First-principles data

Crystal	Space group	Case	Functional	Cell volume per atom [Å3/atom]	lab value
WMo3S8	Pmm2	+0.75% biaxial strain in the (010) plane	rev-vdW-DF2	18.1	-
forsterite (Mg2SiO4)	Pnma	+0.8% uniaxial strain along [100]	SevenNet-0 (machine-learned potential)	10.8	unstrained Mg2SiO4 (Pnma): volume = 10.37 Å³/atom (295 K, diffraction)
carbon dioxide (CO2)	P42/mnm, No. 136	-	DFT-PBEsol	9.0	CO2 (Pa-3): volume = 14.82 Å³/atom (150 K, diffraction)
Ga4AlN5	I-4m2	-0.75% biaxial strain in the (100) plane	SevenNet-l3i5 (machine-learned potential)	11.4	-
CaI2	Pnnm	+0.8% uniaxial strain along [010]	DFT-r2SCAN	41.8	-
wurtzite aluminum phosphide	P63mc, No. 186	-	RPBE+D3	20.6	-
NiPt2CoSi2	R3m, No. 160	at 20 GPa	rev-vdW-DF2	12.7	-
ZrSeTe	P63mc	-	rev-vdW-DF2	28.0	-